Calculations on N6Sc5Y (Pmmm) with PET-OMAD-S (machine-learned potential) yield a bulk modulus of 194 GPa.
With HSE06+D3(BJ), we obtain for Cd2Cl2S (P-3m1) a calculated smallest direct gap of 3.171 eV.
With PET-OMat-S (machine-learned potential), we obtain for CuPd2Al4 (Cmmm) a lowest optical phonon at the zone centre (negative if imaginary) of 103.7 cm⁻¹.
With PBEsol+DMFT, we obtain for CrNScV2 (P4/mmm) a largest lasting moment of a d shell in the paramagnet of 0.581 μB, a largest instantaneous moment of a d shell of 2.184 μB and a mass enhancement of the quasiparticles of 1.389.
Calculations on Na2CdCl4 (Cmmm) with r2SCAN (remark: without LO-TO splitting) yield a highest zone-center phonon frequency of 220 cm⁻¹.
With r2SCAN, we obtain for Br6Rb3Y (R-3) a lattice constant a of 8.546 Å, a lattice constant c of 19.57 Å, a density of 3.319 g/cm³ and a mean distance to the nearest neighbour of 2.990 Å.
With r2SCAN+D3(BJ)-ATM, we obtain for Ba3Sc2Cu2O5S2 (I4/mmm) (-2.25% uniaxial strain along [001]) a static dielectric constant of 21.
Calculations on Ti3W5 (C2) with SevenNet-l3i5 (machine-learned potential) (remark: without LO-TO splitting) yield a highest zone-center phonon frequency of 236 cm⁻¹.
In the lab, MoN (P63mc) shows a volume of 10.01 Å³/atom (diffraction). Calculations on NbO-type molybdenum mononitride with SCAN yield a volume of 11 Å³ per atom.
Calculations on Cu2InPSe4 (I-42m) with r2SCAN (remark: doubtful: the gap is so narrow that the bands may be inverted) yield a mean electron effective mass of 0.35 electron masses.
In experiments on CaTiO3 (orthorhombic perovskite, Pnma), the smallest direct gap is 3.5 eV (Gamma-Gamma, approximate). Calculations on CaTiO3 (R-3) with LDA yield a calculated smallest direct gap of 3.611 eV.
Calculations on Ir2La2Zn (Immm) with PBEsol yield a bulk modulus of 114 GPa.